Simulation summary

With MS2, we obtain for MgSc<sub>2</sub>ZrO [P4/mmm] a formation energy per atom of -1.2 eV/atom.
Calculations on Mo6PtGa [Pm-3] with r²SCAN+SOC (remark: doubtful) yield a density of states N(E) averaged over approximately E<sub>F</sub> ± 0.2 eV of 0.663 states/eV per atom.
Calculations on LaPtCu<sub>4</sub> [F-43m] with PET-OMat-S (machine-learned potential) (remark: without LO-TO splitting) yield a highest phonon wavenumber at q = 0 (without LO–TO splitting) of 253 cm⁻¹.
With LDA, we obtain for SbSeCl [C2/m] (remark: without LO-TO splitting) a highest phonon wavenumber at q = 0 (without LO–TO splitting) of 223 cm⁻¹.
Calculations on SrNbNO<sub>2</sub> [I4cm] (+1% axial strain in the [110] direction) with HSE yield a computed direct band gap of 2.854 eV, an E<sub>strain</sub> of 1.021 meV per atom and a uniaxial stress σ (positive in tension) of 2.431 GPa. Measurements on unstrained SrNbNO2 (perovskite, I4/mcm) find a band gap of 1.8 eV (powder, UV-vis diffuse reflectance spectroscopy).
Calculations on WPtRh [P4/nmm] (on the lattice of WPtCu) with r²SCAN yield a lowest ω<sub>opt</sub>(Γ) (< 0 if imaginary) of 53.03 cm⁻¹.
With PET-OMAD-S (machine-learned potential), we obtain for Lu<sub>2</sub>SbTe [C2/m] (remark: doubtful: it relaxed to a cell whose proportions differ from the given one's by over 8%) a volume per atom of 27 Å3/atom.
Calculations on TaCo<sub>3</sub> [I4/mmm] with GGA-PBEsol yield a formation energy per atom of -0.2 eV/atom.
Calculations on EuAg2GaGe [I4mm] with LDA yield a density of states N(E) averaged over approximately E<sub>F</sub> ± 0.2 eV of 1.179 states/eV per atom, a spin polarization around the Fermi energy of 64.88 % and a largest local magnetic moment (spin contribution) of 6.634 μB.
Calculations on Al<sub>3</sub>B<sub>2</sub>As<sub>5</sub> [R3m] (+1.2% isotropic strain within the (10-10) plane) with PET-OMat-S (machine-learned potential) yield an E<sub>strain</sub> of 2.993 meV per atom and a mean in-plane stress (negative in compression) of 2.038 GPa.
Calculations on KBiW<sub>2</sub>O<sub>8</sub> [I-4] with LDA (remark: doubtful: it includes the strain energy of another functional's geometry) yield a formation energy per atom of -2.3 eV/atom.
Calculations on ordered Sn<sub>0.8</sub>Ge<sub>0.2</sub>S<sub>0.8</sub>Se<sub>1.2</sub> [P3m1] with PET-OMAD-S+D3(BJ) (machine-learned potential) (remark: doubtful: it relaxed to a cell whose proportions differ from the given one's by over 8%) yield a lowest ω<sub>opt</sub>(Γ) (< 0 if imaginary) of 18.53 cm⁻¹.
Calculations on ordered Mg<sub>0.5</sub>Cd<sub>0.25</sub>Hg<sub>0.25</sub>S<sub>0.5</sub>Se<sub>0.5</sub> [Pmm2] (+1.5% isotropic strain within the (010) plane) with r²SCAN yield a volume per atom of 26 Å3/atom.
With GGA-PBEsol, we obtain for Ti<sub>2</sub>AgAl<sub>3</sub> [Cmmm] a resistivity ρ at 300 K of 20 μΩ·cm.
Calculations on Ca<sub>4</sub>SnN<sub>4</sub> [P-1] (same cell size and shape as Ca<sub>4</sub>TiN<sub>4</sub>) with GGA-PBEsol (remark: without LO-TO splitting) yield a highest phonon wavenumber at q = 0 (without LO–TO splitting) of 672 cm⁻¹.
Calculations on NbRu<sub>2</sub> [Immm] with SOGGA (remark: without LO-TO splitting) yield a highest phonon wavenumber at q = 0 (without LO–TO splitting) of 210 cm⁻¹.
With LDA, we obtain for Ca3Zn2Ga [P4/mmm] (+0.5% biaxial strain in the (100) plane) a density of states N(E) averaged over approximately E<sub>F</sub> ± 0.2 eV of 0.550 states/eV per atom.
With HSE, we obtain for In<sub>3</sub>SbSeS [Cmcm] a volume per atom of 25 Å3/atom.
With MEAM (force field), we obtain for L12 Pt<sub>3</sub>Al (-0.75% axial strain in the [111] direction) an E<sub>strain</sub> of 0.634 meV per atom and a uniaxial stress σ (positive in tension) of -1.878 GPa.
With MS0, we obtain for SrCO3 [R3m] (-2.25% biaxial strain in the (11-20) plane) a computed direct band gap of 5.459 eV.
Calculations on ordered Mg<sub>0.5</sub>Cd<sub>0.5</sub>Sc [Fm-3m] with r²SCAN yield a mass density of 4.210 g/cm³, a mean nearest-neighbour (NN) spacing of 3.073 Å, a unit-cell parameter a of 7.097 Å and an average distance from the Cd site to its 8 nearest neighbors of 3.073 Å.
With r²SCAN+rVV10, we obtain for W<sub>2</sub>GeP [P4mm] a density of states N(E) averaged over approximately E<sub>F</sub> ± 0.2 eV of 0.303 states/eV per atom and an average Fermi velocity of 5.626 10⁵ m/s.
Calculations on AuSbS<sub>3</sub> [Cmc2<sub>1</sub>] with HISS yield a computed direct band gap of 1.564 eV.
With r²SCAN, we obtain for K<sub>2</sub>LaAgI<sub>6</sub> [P-3m1] (remark: without LO-TO splitting) a highest phonon wavenumber at q = 0 (without LO–TO splitting) of 147 cm⁻¹.